Simulation summary

AsBInP [R3m] was studied in PBEsol, where its volume equals 17.8 Å³ per atom.
CoNiSi6Ti [P3m1] (uniaxial [1-100] strain of +1%) was studied in r2SCAN (remark: doubtful: the average over energy may be far from the value at the Fermi level itself, and can even change the other way), where its DOS within ~0.2 eV of EF equals 0.228 states/eV per atom.
Within PET-OMAD-S (machine-learned potential), GaPt8SbSc2 [R3m] (at a pressure of 3 GPa) is found to have a volume of 17.1 Å³ per atom.
Within MACE-MPA-0+D3(BJ) (machine-learned potential), AlBi4In3 [P3m1] is found to have a min. optical phonon freq. at Γ (imag. as negative) of 17.41 1/cm.
InSb3Se6 [R3m] was studied in HSEsol, where its theoretical energy gap equals 0.24 eV.
Pb2SSe [P3m1] was studied in PBEsol, where its theoretical minimum direct band gap equals 1.060 eV. As measured, PbS0.5Se0.5 (alloy, Fm-3m) has a band gap of 0.33 eV (300 K).
GeMg2O6Sn [R3] (under +4.5% shear between [1-100] and [0001]) was studied in LDA, where its nearest-neighbor distance averaged over all atoms equals 1.934 angstrom, its smallest first-neighbour distance of oxygen equals 1.855 angstrom and its longest O–neighbour distance in the first coordination sphere equals 2.266 angstrom.
MgSnTa2O8 [Amm2] was studied in SevenNet-l3i5 (machine-learned potential), where its volume equals 14.2 Å³ per atom.
Within r2SCAN, Ga2PSb [P4/mmm] is found to have a DOS within ~0.2 eV of EF of 0.503 states/eV per atom.
NiRuSi4 [R-3m] (at a pressure of 2.5 GPa) was studied in r2SCAN, where its volume equals 13.7 Å³ per atom.
CdMgS2 [P3m1] (constrained to the MgCdSe2 lattice) was studied in PBE, where its min. optical phonon freq. at Γ (imag. as negative) equals 71.41 1/cm and its mean electronic dielectric constant ε∞ equals 5.055.
thortveitite (Sc2Si2O7) [C2/m] (+2% biaxial strain in the (001) plane) was studied in PBE (remark: doubtful), where its hole effective mass (harmonic mean over directions) equals 2.071 mₑ.
Within HSE06@PBE, rhombohedral potassium hexafluoroarsenate is found to have a theoretical minimum direct band gap of 7.259 eV.
Cd4HgS5 [Cm] was studied in Stillinger-Weber (force field), where its Voigt–Reuss–Hill shear modulus equals 37.70 GPa and its Hill-averaged Young's modulus equals 94.16 GPa.
O6RbReV [Ima2] was studied in r2SCAN, where its largest atomic spin magnetic moment equals 0.960 Bohr magnetons.
Within HSE06@PBE, Cd2SSeTe2Zn2 [Pmm2] is found to have a theoretical minimum direct band gap of 1.236 eV.
Within vdW-DF-cx, Sc5Si8Zr3 [C2] (remark: doubtful: it includes the strain energy of another functional's geometry) is found to have a formation enthalpy of -0.94 eV atom⁻¹.
AuHf2 [I4/mmm] was studied in optB88-vdW (remark: without LO-TO splitting), where its highest optical phonon frequency at Γ equals 160 1/cm.
Within PET-OMat-S (machine-learned potential), HfN2V [P-6m2] is found to have a bulk modulus of 271 GPa.
Ag3In3Sn2 [Pmm2] (at a pressure of 4 GPa) was studied in LDA, where its volume equals 20.7 Å³ per atom.
Within PBEsol, C2ErNb [R-3m] is found to have a density of 9.469 g cm⁻³, a nearest-neighbor distance averaged over all atoms of 2.281 angstrom, a cell parameter a of 3.240 angstrom and an avg. NN distance at the Er site (6 neighbors) of 2.404 angstrom.
Within LDA, N5Ti4Zr [C2/m] (uniaxial [010] strain of -2%) is found to have a DOS within ~0.2 eV of EF of 0.391 states/eV per atom.
cubic SrTiO3 [Pm-3m] (+2.4% uniaxial strain along [111], other dimensions held) was studied in GW (G0W0 from LDA), where its theoretical minimum direct band gap equals 3.688 eV. Experiment gives unstrained SrTiO3 (Pm-3m) a smallest direct gap of 3.74 eV (photoelectrolysis quantum efficiency).
Within PBE+D3(BJ), GaIn3SSe3 [P3m1] (-1% isotropic strain within the (0001) plane) is found to have a cell parameter a of 3.888 angstrom, a cell parameter along the c axis of 16.41 angstrom, a density of 5.280 g cm⁻³, a nearest-neighbor distance averaged over all atoms of 2.577 angstrom, a smallest first-neighbour distance of indium of 2.536 angstrom and a longest In–neighbour distance in the first coordination sphere of 2.783 angstrom.
CdMg2Te4Zn [Cm] was studied in PBEsol+D3(BJ), where its volume equals 31.5 Å³ per atom.
Within GFN1-xTB (tight binding), GePbSi14 [P-42m] (uniaxial [001] strain of -0.8%) is found to have a volume of 23.1 Å³ per atom.
magnesium tin nitride [R3m] (uniaxially strained by +3% along [0001], zero transverse strain) was studied in SevenNet-0+D3(BJ) (machine-learned potential), where its min. optical phonon freq. at Γ (imag. as negative) equals 129.4 1/cm.
Within PET-MAD-S 1.6 (machine-learned potential), SiO2 [Pna21] (-1.5% biaxial strain in the (001) plane) is found to have a volume of 14.3 Å³ per atom. In the lab, unstrained SiO2 (P3221) shows a volume of 12.54 Å³/atom (diffraction).
Within PBE+D3(BJ), indium oxybromide [Pmmn] is found to have a cell parameter a of 3.661 angstrom, a lattice parameter b of 4.097 angstrom, a cell parameter along the c axis of 8.684 angstrom, a density of 5.372 g cm⁻³, a nearest-neighbor distance averaged over all atoms of 2.333 angstrom and a smallest first-neighbour distance of indium of 2.158 angstrom. Experimentally, it has a = 3.611 Å (quoted from ICSD 24059, on the paper's own axes).
Al2LaO6Y [I-42m] was studied in PBE, where its hole effective mass (harmonic mean over directions) equals 1.082 mₑ.
Within PET-MAD-S 1.6 (machine-learned potential), Au2CuInSn4 [Pmn2_1] (at a pressure of 0.5 GPa) is found to have a volume of 23.1 Å³ per atom.
Within LDA, 3C-SiC [F-43m] is found to have a volume of 10.1 Å³ per atom. Measurements on it find a volume of 10.35 Å³/atom (diffraction).